Simulation summary

DFT-PBEsol predicts that rhombohedral ordered AlIn0.5Ga0.5O3 in No. 146 (uniaxial [11-20] strain of -0.8%) (remark: doubtful) has a hole mass (harmonic mean over directions) of 1.647 m_e. SevenNet-0 (machine-learned potential) predicts that orthorhombic PbBi2ZrO6 in No. 25 (remark: without LO-TO splitting) has a highest zone-center phonon of 678 cm⁻¹. Measurements on unstrained GeBi4Te7 (layered, alternating Bi2Te3 quintuple and GeBi2Te4 septuple layers, PbBi4Te7 type, P-3m1) find a band gap of 0.17 eV (single crystal, 23 K, ARPES). HSE06@PBE gives trigonal GeBi4Te7 in No. 164 (uniaxial [1-100] strain of -2.25%) a calculated smallest direct gap of 0.696 eV. GFN1-xTB (tight binding) predicts that tetragonal Ga2AlP3 in No. 119 has a volume of 22.1 Å³ per atom. DFT-PBEsol predicts that orthorhombic In3Ga2N3As2 in No. 44 has a density of states within about 0.2 eV of the Fermi level of 0.127 states/eV per atom. vdW-DF-cx+U gives MgZnO2 in Cmmm (+1.6% biaxial strain in the (001) plane) a volume of 12.3 Å³ per atom. SCAN predicts that monoclinic ordered Zr0.25Ti0.75Si in No. 6 (under biaxial strain of +3% in the (100) plane) has a density of states within about 0.4 eV of the Fermi level of 0.376 states/eV per atom. PBEsol+D3(BJ) predicts that wurtzite GaAs in No. 186 has a lowest optical phonon at the zone centre (negative if imaginary) of 52.51 cm⁻¹. DFT (LDA) gives trigonal CdAl2SnO6 in No. 164 (under biaxial strain of -0.75% in the (0001) plane) a calculated band gap of 0.00 eV. Experiment gives PbSe0.5Te0.5 (alloy, Fm-3m) a band gap of 0.3 eV (300 K, optical gap). hybrid DFT (HSE06) gives orthorhombic ordered PbSe0.5Te0.5 in No. 31 a calculated smallest direct gap of 0.897 eV. AM05 predicts that tetragonal PbTiO3 in No. 99 (remark: doubtful: it relaxed to a cell whose proportions differ from the given one's by over 8%) has a calculated smallest direct gap of 2.920 eV. WC predicts that tetragonal VWO5 in No. 107 has a volume of 16.4 Å³ per atom. DFT (r2SCAN) predicts that tetragonal Al2PbSnO6 in No. 123 has a density of 5.761 g/cm³, a mean distance to the nearest neighbour of 2.173 Å, a lattice constant a of 4.086 Å, a lattice constant c of 8.215 Å and a mean distance from the Al site to its 12 nearest neighbours of 2.896 Å. DFT (r2SCAN) predicts that hexagonal RuCoSn2 in No. 191 has a density of states within about 0.4 eV of the Fermi level of 0.736 states/eV per atom, a spin polarisation near the Fermi level of -40.46 % and a largest spin moment on one atom of 1.116 μB. SevenNet-l3i5 (machine-learned potential) gives rhombohedral Ta2NbN3 in No. 155 (under biaxial strain of -1.6% in the (10-10) plane) a volume of 10.8 Å³ per atom. PET-MAD-S 1.6 (machine-learned potential) gives cubic Zn2AgAl in No. 216 a lowest optical phonon at the zone centre (negative if imaginary) of 92.56 cm⁻¹.